PET-OMat-S (machine-learned potential) predicts that trigonal ordered In<sub>0.5</sub>Ga<sub>0.5</sub>P (space group P3m1) (+0.8% (0001) biaxial strain) (remark: without LO-TO splitting) has a highest phonon wavenumber at q = 0 (without LO–TO splitting) of 338 cm-1. In the lab, unstrained In0.5Ga0.5P (alloy, F-43m) shows a highest zone-centre phonon of 372 cm⁻¹ (infrared transmission). PET-MAD-S 1.6 (machine-learned potential) gives trigonal SnSi<sub>4</sub>C<sub>3</sub>Ge<sub>2</sub> (space group P3m1) (remark: without LO-TO splitting) a highest phonon wavenumber at q = 0 (without LO–TO splitting) of 829 cm-1. DFT-LDA predicts that RuFe (space group Pm-3m) (remark: without LO-TO splitting) has a highest phonon wavenumber at q = 0 (without LO–TO splitting) of 187 cm-1. GGA-PBEsol gives CsHClF (space group Ima2) (-1.5% biaxial strain in the (010) plane) (remark: without LO-TO splitting) a highest phonon wavenumber at q = 0 (without LO–TO splitting) of 2343 cm-1. GGA-PBE predicts that zinc-blende GaAs (space group F-43m) (-4.5% uniaxial strain along [111], other dimensions held) (remark: without LO-TO splitting) has a highest phonon wavenumber at q = 0 (without LO–TO splitting) of 273 cm-1. Experimentally, unstrained GaAs (F-43m) has a highest zone-centre phonon of 269 cm⁻¹ (far-infrared ellipsometry). DFT-LDA gives trigonal ZrTiS<sub>2</sub>Se<sub>2</sub> (space group P3m1) (remark: without LO-TO splitting) a highest phonon wavenumber at q = 0 (without LO–TO splitting) of 344 cm-1. MACE-MPA-0 (machine-learned potential) gives willemite-II silicon nitride (remark: without LO-TO splitting) a highest phonon wavenumber at q = 0 (without LO–TO splitting) of 919 cm-1. In experiments on Si3N4 (beta, P63/m), the highest zone-centre phonon is 1045 cm⁻¹ (ceramic, 300 K, micro-Raman). PET-OMAD-S (machine-learned potential) gives orthorhombic NbTiGe<sub>2</sub> (space group Cmmm) (remark: without LO-TO splitting) a highest phonon wavenumber at q = 0 (without LO–TO splitting) of 295 cm-1. GGA-PBE predicts that tetragonal HfSnO<sub>4</sub> (space group P-4m2) (remark: without LO-TO splitting) has a highest phonon wavenumber at q = 0 (without LO–TO splitting) of 666 cm-1. PBE+D3 predicts that NaH (space group Fm-3m) (remark: without LO-TO splitting) has a highest phonon wavenumber at q = 0 (without LO–TO splitting) of 546 cm-1. In experiments on it, the highest zone-centre phonon is 500.3 cm⁻¹ (powder, zone-centre TO phonon). DFT-LDA gives CaO (calcium oxide) (remark: without LO-TO splitting) a highest phonon wavenumber at q = 0 (without LO–TO splitting) of 292 cm-1. Measurements on it find a highest zone-centre phonon of 295 cm⁻¹ (infrared dielectric response). PET-MAD-S 1.6 (machine-learned potential) gives CdPbPF (space group P-6m2) (remark: without LO-TO splitting) a highest phonon wavenumber at q = 0 (without LO–TO splitting) of 379 cm-1. GGA-PBE predicts that ZrSiC2 (space group P3m1) (remark: without LO-TO splitting) has a highest phonon wavenumber at q = 0 (without LO–TO splitting) of 828 cm-1. PET-OMAD-S (machine-learned potential) predicts that Hf2N2S (space group P63/mmc) (remark: without LO-TO splitting) has a highest phonon wavenumber at q = 0 (without LO–TO splitting) of 618 cm-1. GGA-PBEsol gives CoAgAl2 (space group P4/mmm) (-3.6% biaxial strain in the (001) plane, other dimensions held) (remark: without LO-TO splitting) a highest phonon wavenumber at q = 0 (without LO–TO splitting) of 376 cm-1. PET-OMat-S (machine-learned potential) predicts that orthorhombic NbWCN (space group Pmm2) (remark: without LO-TO splitting) has a highest phonon wavenumber at q = 0 (without LO–TO splitting) of 663 cm-1.